{"formula": "intermetallic TaCoAl2", "sg": "P4/mmm, No. 123", "case": "neutral Al-on-Co antisite (Al_{Co}), calculated in a cell of 32 atoms", "xc": "rev-vdW-DF2", "density of states N(E) averaged over approximately E_F ± 0.4 eV [states/eV per atom]": 0.446, "near-E_F spin polarization [%]": 1.27, "net magnetic moment of the simulation cell (spin only) [Bohr magnetons]": 0.910, "maximum site-projected spin moment [Bohr magnetons]": 0.217}
{"formula": "KLiMgO2", "sg": "C2/m", "xc": "DFT-PBEsol", "frequency of the lowest Γ-point optical mode (negative values denote imaginary frequencies) [1/cm]": 63.40}
{"formula": "ScZrSi (scandium zirconium silicide)", "sg": "P31m, No. 157", "case": "Ge substitutional on Si (Ge_{Si}) (next to 6 Sc and 3 Zr), 1 in every 18 substituted", "xc": "r2SCAN+SOC", "density of states N(E) averaged over approximately E_F ± 0.4 eV [states/eV per atom]": 0.992}
{"formula": "Pt3Ni5Ge5Si3", "sg": "Cm, No. 8", "case": "neutral Ni-on-Ge antisite (Ni_{Ge}) (site 2 of 4), calculated in a cell of 32 atoms", "xc": "DFT-PBEsol", "remark": "doubtful: the average over energy may be far from the value at the Fermi level itself, and can even change the other way", "density of states N(E) averaged over approximately E_F ± 0.4 eV [states/eV per atom]": 0.436}
{"formula": "HfZrTiSnS8", "sg": "P2/m, No. 10", "xc": "r2SCAN+rVV10", "mean atomic volume [Å³/atom]": 21.9}
{"formula": "Mg2Zn5Te7", "sg": "Imm2", "case": "neutral Mg vacancy, 28-atom cell", "xc": "DFT (LDA)", "computed maximum bandgap in the neighbourhood of the Fermi energy [eV]": 1.137, "computed gap between the highest occupied and lowest unoccupied levels [eV]": 0.000}
{"formula": "KZnP (potassium zinc phosphide)", "sg": "P6_3/mmc, No. 194", "experiment": "volume 24.48 Å³/atom (diffraction)", "xc": "DFT (r2SCAN)", "mean atomic volume [Å³/atom]": 24.2}
{"formula": "ZrAu2Al", "sg": "Fm-3m", "xc": "r2SCAN+SOC", "mean carrier speed at the Fermi energy [10⁵ m/s]": 7.417}
{"formula": "Rb2KAt3", "sg": "P-3m1, No. 164", "xc": "DFT-PBEsol", "elastic constant C13 [GPa]": 8.73, "elastic constant C33 [GPa]": 13.70, "elastic constant C44 [GPa]": 8.51, "Poisson's ratio (Voigt–Reuss–Hill average)": 0.299, "speed of sound (longitudinal, polycrystalline) [km/s]": 1.900, "transverse wave speed c_T in a polycrystalline solid [km/s]": 1.018}
{"formula": "RhNiSi4 (rhodium nickel silicide)", "sg": "R-3m, No. 166", "case": "(11-20) face, 7.8 Å thick layer", "xc": "OFR2", "density of states N(E) averaged over approximately E_F ± 0.2 eV [states/eV per atom]": 0.389}
{"formula": "intermetallic NbW(010)", "sg": "Cmmm, No. 65", "case": "11.3 Å thick layer", "xc": "r2SCAN+rVV10", "work function Φ [eV]": 4.76}
{"formula": "Al5P4Sb", "sg": "I-4", "xc": "r2SCAN+rVV10", "remark": "doubtful", "average electron effective mass [m_0]": 0.32}
{"formula": "Sc5Sb3S", "sg": "P6_3/mcm, No. 193", "xc": "MS0", "remark": "doubtful: it includes the strain energy of another functional's geometry", "formation energy from the elements [eV/atom]": -1.21}
{"formula": "intermetallic Pd8Al(001)", "sg": "I4/mmm, No. 139", "case": "5.8 Å thick layer", "xc": "hybrid DFT (HSE06)", "work function Φ [eV]": 5.02}
{"formula": "Al4CS4", "sg": "Cmc21", "xc": "hybrid DFT (HSE06)", "calculated density [g/cm^3]": 2.321, "nearest-neighbor distance averaged over all atoms [angstrom]": 2.098, "unit-cell parameter a [angstrom]": 6.784, "lattice parameter b [angstrom]": 10.09, "c [angstrom]": 10.38, "mean nearest-neighbour (NN) distance of sulfur for a coordination number of 3 [angstrom]": 2.294}
{"formula": "Sr2ScZrO6 (strontium scandium zirconium oxide)", "sg": "P2_1/c, No. 14", "case": "(010) face, 8.7 Å thick layer", "xc": "DFT-PBEsol", "density of states N(E) averaged over approximately E_F ± 0.2 eV [states/eV per atom]": 1.027}
{"formula": "FePd5", "case": "(010) film, about 11 Å thick, with Cu for the outermost Pd", "xc": "DFT-PBEsol", "density of states N(E) averaged over approximately E_F ± 0.2 eV [states/eV per atom]": 0.846, "near-E_F spin polarization [%]": -58.99, "maximum site-projected spin moment [Bohr magnetons]": 3.179}
{"formula": "Pb2O3 (lead oxide)", "sg": "Pnma, No. 62", "case": "(001) face, 5.9 Å thick layer", "xc": "DFT (r2SCAN)", "IP [eV]": 5.57}
{"formula": "Zr5N2 (zirconium nitride)", "sg": "P-1, No. 2", "case": "Ti substitutional on Zr (Ti_{Zr}) (site 2 of 3), 1 in every 20 substituted", "xc": "DFT (r2SCAN)", "substitution energy E_sub [eV]": 0.15}
{"formula": "ordered ScOCl0.5Br0.5", "sg": "Pmm2, No. 25", "xc": "N12", "remark": "doubtful: it includes the strain energy of another functional's geometry", "formation energy from the elements [eV/atom]": -2.80}
{"formula": "ordered In0.4Ga0.6As0.2Sb0.8", "sg": "Imm2, No. 44", "xc": "DFT-PBEsol", "frequency of the lowest Γ-point optical mode (negative values denote imaginary frequencies) [1/cm]": 35.29}
{"formula": "ordered Nb2CSi0.5Sn0.5", "sg": "P-6m2, No. 187", "case": "neutral Si-on-Sn antisite (Si_{Sn}), calculated in a cell of 32 atoms", "xc": "r2SCAN+SOC", "density of states N(E) averaged over approximately E_F ± 0.4 eV [states/eV per atom]": 0.445}
{"formula": "intermetallic Pd3Ag5", "sg": "Cmmm, No. 65", "case": "neutral Pd-on-Ag antisite (Pd_{Ag}) (site 3 of 3), calculated in a cell of 32 atoms", "xc": "DFT (r2SCAN)", "mean outward NN displacement Δr around the defect [angstrom]": -0.016, "largest host-atom relaxation distance [angstrom]": 0.025}
{"formula": "Ca2Mg2Ag3Au5In4", "sg": "Cm", "xc": "DFT-PBEsol", "density of states N(E) averaged over approximately E_F ± 0.4 eV [states/eV per atom]": 0.334, "E_mix (ref. CaMgAu4In2 and CaMgAg4In2, both R-3m) [meV per atom]": -19.45}
{"formula": "intermetallic YAgAl(11-20)", "sg": "P-6m2, No. 187", "case": "11.4 Å thick layer", "xc": "hybrid DFT (HSE06)", "remark": "doubtful: it includes the strain energy of another functional's geometry", "surface formation energy [J m⁻²]": 1.30}
{"formula": "Sr2Mg6Sn3", "sg": "P31m", "case": "neutral Sn-on-Sr antisite, 33-atom cell, from the pure elements", "xc": "PET-OMAD-S (machine-learned potential)", "formation energy [eV]": 2.32}
{"formula": "ordered Sr0.5Ca2.5Zn2", "sg": "P4/mmm, No. 123", "xc": "r2SCAN+rVV10", "density of states N(E) averaged over approximately E_F ± 0.2 eV [states/eV per atom]": 0.779}
{"formula": "B4PN3", "sg": "Imm2, No. 44", "xc": "GFN1-xTB (tight binding)", "computed energy gap [eV]": 2.00}
{"formula": "NaCoF3", "sg": "Cmcm", "case": "(110) surface, 5.7 Å film", "xc": "DFT (r2SCAN)", "IP [eV]": 4.87}
{"formula": "CdS (cadmium sulfide)", "sg": "P4_2/mnm, No. 136", "case": "(001) face, 10.4 Å thick layer", "experiment": "CdS (P63mc): ionisation energy 7.21 eV", "xc": "hybrid DFT (HSE06)", "IP [eV]": 6.45}
{"formula": "In2AlAs3 (indium aluminum arsenide)", "sg": "C222_1, No. 20", "case": "Ge substitutional on As (Ge_{As}) (next to 2 Al and 2 In), 1 in every 12 substituted", "xc": "TPSS", "computed maximum bandgap in the neighbourhood of the Fermi energy [eV]": 0.377, "computed gap between the highest occupied and lowest unoccupied levels [eV]": 0.000}
{"formula": "ordered W0.5Mo0.5Al", "sg": "P4mm, No. 99", "xc": "PET-OMAD-S (machine-learned potential)", "elastic constant C44 [GPa]": 122.2, "Poisson's ratio (Voigt–Reuss–Hill average)": 0.302, "speed of sound (longitudinal, polycrystalline) [km/s]": 5.565, "transverse wave speed c_T in a polycrystalline solid [km/s]": 2.963, "Debye temperature (elastic) [K]": 399.0}